Sc5InN6 in C2/m, +3% biaxial strain in the (001) plane by PET-MAD-S 1.6+D3(BJ) (machine-learned potential) => mean atomic volume 12 Å³ per atom
Hf2ZrNbN4 in #10, (001) biaxial strain, ε = -2.4% by SevenNet-0 (machine-learned potential) => E_strain 13.36 meV per atom, average in-plane stress (σxx + σyy)/2 (tensile > 0) -8.089 GPa
hexagonal TaB2 by MACE-MPA-0 (machine-learned potential) => mean atomic volume 9 Å³ per atom; vs expt.: volume = 8.93 Å³/atom (diffraction)
Fe2Co3Pd3 in #115 by PET-OMat-S (machine-learned potential) => lowest optical phonon frequency at Γ (imaginary shown as negative) 103.5 cm^-1